Simulation summary

Task: estimate the PBE result for Co2FeB (Pnma, no. 62).
Answer: net magnetic moment 1.15 μB per atom

Task: estimate the SevenNet-0 (machine-learned potential) result for L10 FePt (P4/mmm) (+1.6% biaxial strain in the (001) plane, other dimensions held).
Answer: energy relative to the unstrained cell 8.676 meV/atom and mean in-plane stress, positive in tension 6.283 GPa

Q: What does rev-vdW-DF2 give for a two-dimensional crystal of W2NbS5Se (uniaxial ε = -3% along the shortest lattice translation)?
A: The density of states within about 0.2 eV of the Fermi level is 0.417 states/eV per atom, the energy relative to the unstrained cell is 12.34 meV/atom and the uniaxial stress, positive in tension is -4.211 N/m.

Q: What does PBEsol give for AlCuCoTi (P4mm, no. 99) ([100] axis strained uniaxially by +0.5%)?
A: The density of states within about 0.2 eV of the Fermi level is 0.705 states/eV per atom, the mean Fermi velocity is 3.016 10⁵ m/s, the energy relative to the unstrained cell is 0.178 meV/atom and the uniaxial stress, positive in tension is 0.782 GPa.

Task: estimate the PBE+D3(BJ) result for Cd4S3Se (R3m, no. 160) (biaxially strained by +1% in the (0001) plane).
Answer: mean electron effective mass 0.09 electron masses

Q: What does PBE give for CoSi (Fm-3m)?
A: The computed band gap is 0.00 eV.

Q: What does LDA give for InS (R3m, no. 160)?
A: The lowest optical phonon at the zone centre (negative if imaginary) is 46.65 cm⁻¹.

Task: estimate the rev-vdW-DF2 result for Ge4SSe3 (Pm, no. 6) ([001] axis strained uniaxially by -0.5%).
Answer: lattice constant a 4.379 Å, lattice constant b 3.838 Å, lattice constant c 10.83 Å, density 5.106 g/cm³, mean distance to the nearest neighbour 2.542 Å and shortest distance from Se to its first shell of neighbours 2.584 Å

Task: estimate the rSCAN result for AuPd6Mg (P4/mmm, no. 123) (biaxially strained by +4.5% in the (110) plane).
Answer: density of states within about 0.2 eV of the Fermi level 0.944 states/eV per atom

Q: What does PBE+U give for Au3EuSi (P4/nmm, no. 129)?
A: The largest spin moment on one atom is 6.730 μB.

Task: estimate the PBEsol result for marcasite-type RuSb2 (Pnnm, no. 58) (biaxially strained by -1% in the (001) plane).
Answer: volume 20.7 Å³ per atom
As measured, unstrained RuSb2 (Pnnm) has a volume of 21.05 Å³/atom (diffraction).

Q: What does PBEsol give for La2NiO4 (Fmmm) (+6.75% shear strain between [001] and [110])?
A: The net magnetic moment is 0.00 μB per atom.

Task: estimate the PBE result for AlGaIn2P4 (P3m1, no. 156) (10% unlike-species pairs, P3m1 ordering).
Answer: energy relative to the P3m1 order with 20% unlike pairs -0.279 meV/atom

Task: estimate the LDA result for PtNi (R-3m, no. 166) ([0001] axis strained uniaxially by +2.4%).
Answer: density of states within about 0.2 eV of the Fermi level 1.628 states/eV per atom, mean Fermi velocity 3.213 10⁵ m/s, spin polarisation near the Fermi level -60.92 % and largest spin moment on one atom 0.731 μB
Measurements on unstrained Ni0.5Pt0.5 (alloy, Fm-3m) find an ordered moment of 0.28 μB (for Ni, magnetic diffuse neutron scattering).

Q: What does PBEsol give for Ge3Si3N8 (Cc) (+3% biaxial strain in the (001) plane, other dimensions held)?
A: The mean distance to the nearest neighbour is 1.790 Å, the shortest distance from N to its first shell of neighbours is 1.755 Å and the longest distance from N to its first shell of neighbours is 1.914 Å.

Q: What does PBE give for VTaO5 (Cmmm, no. 65) (lattice fixed to that of TaNbO5)?
A: The density of states within about 0.4 eV of the Fermi level is 0.214 states/eV per atom.

Task: estimate the HSE06@PBE result for fluorite HfO2.
Answer: computed band gap 5.69 eV
Measurements on HfO2 (phase not stated) find a band gap of 5.9 eV.

Task: estimate the PET-MAD-S 1.6 (machine-learned potential) result for InSc3N4 (Pm-3m, no. 221).
Answer: volume 11.7 Å³ per atom

Q: What does rigid-ion Morse (force field) give for GeSi2O6 (C2, no. 5) ([010] axis strained uniaxially by +1%)?
A: The energy relative to the unstrained cell is 0.267 meV/atom and the uniaxial stress, positive in tension is 0.620 GPa.

Q: What does r2SCAN give for Nb4TaN5 (C2/m)?
A: The density of states within about 0.2 eV of the Fermi level is 0.369 states/eV per atom.

Task: estimate the r2SCAN result for AlGa3Y2N6 (Cm, no. 8).
Answer: mean electron effective mass 0.30 electron masses

Q: What does HSE06 give for SnHfSr2S6 (P-3m1, no. 164)?
A: The computed smallest direct gap is 1.548 eV.

Task: estimate the PW91 result for TiHfO4 (P21212, no. 18).
Answer: formation energy -3.36 eV per atom
As measured, TiHfO4 (orthorhombic alpha-PbO2 type, disordered, Pbcn) has a formation enthalpy of -2034 kJ/mol (powder, 298 K, oxide-melt solution calorimetry with tabulated oxide enthalpies).

Task: estimate the PBEsol result for NbNiSi (P4222) (remark: doubtful: it includes the strain energy of another functional's geometry).
Answer: formation energy -0.10 eV per atom

Q: What does SevenNet-l3i5 (machine-learned potential) give for Al2YLaO6 (P4/mmm, no. 123) (+1.6% [001] uniaxial strain, lateral dimensions fixed)?
A: The lowest optical phonon at the zone centre (negative if imaginary) is -171.6 cm⁻¹.

Q: What does PET-MAD-S 1.6+D3(BJ) (machine-learned potential) give for Cs4RbF3Br2 (P4/mmm, no. 123)?
A: The volume is 28.6 Å³ per atom.

Q: What does PBEsol give for Nb2VN3 (P-3m1, no. 164) (remark: doubtful: it includes the strain energy of another functional's geometry)?
A: The formation energy is -1.16 eV per atom.

Task: estimate the MACE-MPA-0 (machine-learned potential) result for FeCo (Fd-3m, no. 227).
Answer: energy relative to the R-3m order -0.292 meV/atom

Task: estimate the PBE result for Al2Ga3P5 (R3m).
Answer: mean electron effective mass 0.38 electron masses

Task: estimate the PBE result for MoSnO4F2 (Pmmm, no. 47).
Answer: lattice constant a 3.842 Å, lattice constant b 4.141 Å, lattice constant c 7.846 Å, density 4.212 g/cm³, mean distance to the nearest neighbour 1.918 Å and shortest distance from F to its first shell of neighbours 2.071 Å

Task: estimate the r2SCAN result for AlYO3 (R32, no. 155) (at 8 GPa).
Answer: volume 10.9 Å³ per atom
When AlYO3 (P63/mmc) at ambient pressure is measured, the volume is 12.34 Å³/atom (diffraction).

Task: estimate the PBEsol result for Ba3Ge2 (P43212, no. 96) (remark: without LO-TO splitting).
Answer: highest zone-center phonon frequency 191 cm⁻¹